Formula & Space group & Case & Theory & Remark & Result & experimental value \\
\hline
MgMoMn$_2$B$_4$ & Pmmm, No. 47 & - & r2SCAN meta-GGA & - & crystal density 5.929 g cm⁻³; mean NN distance 1.998 Å; a-axis lattice constant 2.954 Å; lattice parameter b 2.965 Å; c-axis length 8.742 Å; mean distance between the molybdenum site and the 12 closest atoms 2.342 Å & - \\
NiAgB$_2$Cl$_8$ & P-3m1, No. 164 & - & r2SCAN meta-GGA & - & crystal density 2.968 g cm⁻³; mean NN distance 1.988 Å; a-axis lattice constant 6.410 Å; c-axis length 7.419 Å; mean first-shell distance ⟨R⟩ for the Cl site 1.866 Å & - \\
cubic perovskite CsPbBr$_3$ & - & ε_[001] = -1.5%, uniaxial & DFT (PBEsol) & - & crystal density 4.826 g cm⁻³; mean NN distance 3.155 Å; distance from cesium to the closest atom in its first coordination shell 4.121 Å; maximum first-shell Cs–neighbour separation r$_{max}$ 4.155 Å; ⟨ε$_⊥$⟩ 0.171 % & unstrained CsPbBr3 (orthorhombic, Pnma): density 4.86 g/cm³ \\
RuSe$_2$ & P4$_2$/mnm, No. 136 & - & r2SCAN meta-GGA & doubtful & crystal density 7.058 g cm⁻³ & RuSe2 (pyrite, Pa-3): density 8.25 g/cm³ \\
Na$_3$VSe$_4$ & Immm, No. 71 & - & DFT (PBEsol) & - & crystal density 2.329 g cm⁻³; mean NN distance 2.517 Å; a-axis lattice constant 7.917 Å; lattice parameter b 10.89 Å; c-axis length 14.41 Å; mean first-shell distance ⟨R⟩ for the Na site 3.293 Å & - \\
Hf4N2O5 & I4cm & - & HSE06 hybrid DFT & - & crystal density 10.64 g cm⁻³; mean NN distance 2.139 Å; a-axis lattice constant 10.13 Å; c-axis length 10.01 Å; mean first-shell distance ⟨R⟩ for the Hf site 2.179 Å & - \\
Hf$_4$C$_3$S & Cmmm, No. 65 & - & r2SCAN meta-GGA & - & crystal density 11.95 g cm⁻³; mean NN distance 2.323 Å; a-axis lattice constant 6.814 Å; lattice parameter b 9.542 Å; c-axis length 3.343 Å; mean distance between the sulfur site and the 6 closest atoms 2.517 Å & - \\
FeC$_4$N$_6$ & P4$_2$/mnm, No. 136 & - & DFT (PBEsol) & - & crystal density 2.136 g cm⁻³; mean NN distance 1.261 Å; a-axis lattice constant 6.475 Å; c-axis length 6.969 Å; mean distance between the iron site and the 6 closest atoms 1.913 Å & - \\
Zr$_3$S$_4$Te$_2$ & P-3m1, No. 164 & - & r²SCAN+D3(BJ) & - & crystal density 4.785 g cm⁻³; mean NN distance 2.637 Å; a-axis lattice constant 3.763 Å; mean first-shell distance ⟨R⟩ for the Zr site 2.564 Å & - \\
Pb$_6$SSe$_2$Te$_3$ & C2/m, No. 12 & - & r2SCAN meta-GGA & - & crystal density 7.967 g cm⁻³; mean NN distance 3.108 Å; a-axis lattice constant 23.21 Å; lattice parameter b 4.470 Å; c-axis length 7.736 Å; cell angle beta (conventional cell) 109.4 deg & - \\
Au$_5$InF$_8$ & C2/m, No. 12 & - & HSE06 hybrid DFT & - & crystal density 7.375 g cm⁻³; a-axis lattice constant 10.49 Å; lattice parameter b 6.956 Å; c-axis length 7.848 Å; cell angle beta (conventional cell) 100.3 deg; mean distance between the gold site and the 6 closest atoms 2.806 Å & - \\
HfGeN$_2$O & I4mm, No. 107 & - & HSE06 hybrid DFT & - & crystal density 6.512 g cm⁻³; mean NN distance 1.885 Å; a-axis lattice constant 3.806 Å; c-axis length 10.39 Å; mean first-shell distance ⟨R⟩ for the Ge site 1.738 Å & - \\
AgZn2GaS4 & Aem2 & - & HSE06 hybrid DFT & - & crystal density 4.349 g cm⁻³; mean NN distance 2.324 Å; a-axis lattice constant 7.748 Å; lattice parameter b 7.663 Å; c-axis length 11.23 Å & - \\
Ag$_5$Tl$_3$ & C2/m, No. 12 & - & r2SCAN meta-GGA & doubtful: the cells may differ in a second way, such as a distortion that only some of them made, so their differences needn't come from the stated change & crystal density 11.30 g cm⁻³; mean NN distance 2.917 Å; a-axis lattice constant 10.33 Å; lattice parameter b 3.401 Å; c-axis length 10.18 Å; cell angle beta (conventional cell) 108.7 deg & - \\
IrNi$_6$Au & P4/mmm, No. 123 & - & r2SCAN meta-GGA & - & crystal density 12.84 g cm⁻³; mean NN distance 2.534 Å; a-axis lattice constant 3.629 Å; c-axis length 7.280 Å; mean distance between the gold site and the 12 closest atoms 2.601 Å & - \\
IrNi$_2$Si$_6$ & I4/mmm, No. 139 & - & r2SCAN meta-GGA & - & crystal density 6.433 g cm⁻³; mean NN distance 2.353 Å; a-axis lattice constant 3.871 Å; c-axis length 16.47 Å; mean distance between the iridium site and the 8 closest atoms 2.437 Å & - \\
ZnIn4Sb4S & R3m & - & r2SCAN meta-GGA & - & crystal density 5.347 g cm⁻³; mean NN distance 2.700 Å; a-axis lattice constant 4.536 Å; c-axis length 54.57 Å; mean distance between the zinc site and the 4 closest atoms 2.668 Å & - \\
Cs2NaCoC6N6 & Fm-3m & +3.6% biaxial strain in the (001) plane & HSE06 hybrid DFT & - & crystal density 2.398 g cm⁻³; mean NN distance 1.629 Å; distance from cesium to the closest atom in its first coordination shell 3.928 Å; maximum first-shell Cs–neighbour separation r$_{max}$ 4.100 Å; out-of-plane strain ε$_⊥$ for the (001) orientation -1.175 % & - \\
LiBi$_2$NbO$_6$ & R3, No. 146 & - & DFT (PBEsol) & - & crystal density 7.757 g cm⁻³; mean NN distance 2.055 Å; a-axis lattice constant 5.664 Å; c-axis length 14.19 Å; mean distance between the bismuth site and the 3 closest atoms 2.307 Å & - \\
CdSb$_2$O$_6$ & P-31m, No. 162 & - & DFT (PBEsol) & - & crystal density 6.455 g cm⁻³; mean NN distance 2.042 Å; a-axis lattice constant 5.279 Å; c-axis length 4.816 Å; mean distance between the cadmium site and the 6 closest atoms 2.335 Å & a = 5.237, c = 4.799 Å (powder XRD) \\
cubic double perovskite Sr2WCdO6 & - & - & r2SCAN meta-GGA & - & crystal density 6.771 g cm⁻³; mean NN distance 2.138 Å; a-axis lattice constant 8.226 Å; mean distance between the tungsten site and the 6 closest atoms 1.907 Å & - \\
Rh$_3$Co$_4$Ag & Pmm2, No. 25 & - & r2SCAN meta-GGA & - & crystal density 10.42 g cm⁻³; mean NN distance 2.541 Å; a-axis lattice constant 2.694 Å; lattice parameter b 4.283 Å; c-axis length 9.010 Å; mean distance between the silver site and the 12 closest atoms 2.699 Å & - \\
LaNi$_2$SiN & Cmcm, No. 63 & - & r2SCAN meta-GGA & - & crystal density 7.051 g cm⁻³; mean NN distance 2.157 Å; a-axis lattice constant 3.639 Å; lattice parameter b 11.26 Å; c-axis length 6.863 Å; mean first-shell distance ⟨R⟩ for the Ni site 1.965 Å & - \\
Mg$_2$Ga$_2$O$_2$Se$_3$ & P-3m1, No. 164 & - & r²SCAN+D3(BJ) & - & crystal density 4.607 g cm⁻³; mean NN distance 2.136 Å; a-axis lattice constant 3.629 Å; c-axis length 14.44 Å; mean first-shell distance ⟨R⟩ for the O site 1.791 Å & - \\